Na3Si17 (Fd-3m): calculated and measured properties

### Debye temperature
| source | value | notes |
|---|---|---|
| revPBE+D3 | 547 K | calculated |
| optB88-vdW | 542 K | calculated |
| optB86b-vdW | 541 K | calculated |
| BEEF-vdW | 553 K | calculated |
| revTPSS | 550 K | calculated |
| PBE+D3 | 541 K | calculated |
| vdW-DF2 | 534 K | calculated |
| r2SCAN | 573 K | calculated |
| rev-vdW-DF2 | 541 K | calculated |
| LAK | 590 K | calculated |
| vdW-DF3-opt2 | 541 K | calculated |
| rVV10 | 542 K | calculated |
| vdW-DF-cx | 544 K | calculated |
| MS2 | 588 K | calculated |
| experiment | 575 K | type-II clathrate, calorimetric, heat capacity |

### Lattice constant a
| source | value | notes |
|---|---|---|
| MS2 | 14.67 Å | calculated |
| LAK | 14.74 Å | calculated |
| PBEsol | 14.69 Å | calculated |
| PBE0 | 14.68 Å | calculated |
| rVV10 | 14.86 Å | calculated |
| vdW-DF-cx | 14.74 Å | calculated |
| RPBE | 14.87 Å | calculated |
| r2SCAN+rVV10 | 14.69 Å | calculated |
| B3LYP | 14.89 Å | calculated |
| r2SCAN | 14.71 Å | calculated |
| vdW-DF3-opt2 | 14.74 Å | calculated |
| HSE06 | 14.7 Å | calculated |
| LDA | 14.59 Å | calculated |
| r2SCANh | 14.68 Å | calculated |
| experiment | 14.712 Å | clathrate-II, 300 K, synchrotron powder XRD |
| experiment | 14.717 Å | single crystal, X-ray diffraction from |

### Band gap
| source | value | notes |
|---|---|---|
| HSE06 | 0.00 eV | calculated |
| r2SCAN | 0.00 eV | calculated |
| experiment | 0 eV | metallic, no gap |